monoclinic double perovskite Ba2NdNbO6 (C2/m): calculated and measured properties

Static dielectric constant
- calculated, r2SCAN: 46.6
- experiment: 44 (Hakki-Coleman resonator)

Volume
- calculated, PBEsol: 15.31 Å³/atom
- calculated, SevenNet-0 (machine-learned potential): 16.38 Å³/atom
- calculated, r2SCAN: 15.88 Å³/atom
- calculated, PBE: 16.03 Å³/atom
- calculated, PET-OMat-S (machine-learned potential): 16.35 Å³/atom
- experiment: 15.69 Å³/atom (diffraction)